Calculated properties

With G0W0@r2SCAN, we obtain for (Te2S2)(SO3F)2 (P-1) a calculated excess of the least direct gap over the band gap by G0W0, before the exciton of 0.00 eV.
With r2SCAN+rVV10, we obtain for CdIn (P4/mmm) a density of 8.08 g/cm³, an energy above competing phases of 35 meV/atom, a cohesive energy of 1.95 eV/atom and a states at Fermi level of 0.40 per eV per atom.
With strained cells' stresses (r2SCAN+rVV10), we obtain for CdTe3 (C2/c) (temperature: 600, bands: hse06, carriers: holes, doping: 19) a longitudinal modulus, as AMSET was given it of 50 GPa.
With DFT-HSE06, we obtain for BeGeN2 (Pna21) a calculated least direct gap of 5.03 eV. Experiment gives BeGeN2 (Pmc21) a band gap of 4.9 eV (powder, diffuse reflectance).
With G0W0@r2SCAN, we obtain for YPd (Cmcm) a lifetime of electrons at 2 eV by G0W0 of 5.0 fs, an inelastic mean free path of electrons at 2 eV by G0W0 of 1.8 nm, an inelastic mean free path of electrons at 5 eV by G0W0 of 0.5 nm, a lifetime of holes at 2 eV by G0W0 of 6.6 fs and an inelastic mean free path of holes at 2 eV by G0W0 of 2.3 nm.
Calculations on Ce3Be3Cr2O12 (Ia-3d) with r2SCAN+U yield a volume of 10.6 Å³/atom.
Calculations on TlYS2 (R-3m) with r2SCAN+rVV10 yield a magnetic moment of 0.00 μB/atom.
Calculations on α-Li3N with r2SCAN's bands fitted to HSE06's (with spin-orbit coupling) yield a band gap of the bands used, in HSE06 with spin-orbit coupling, negative for an overlap of 1.95 eV.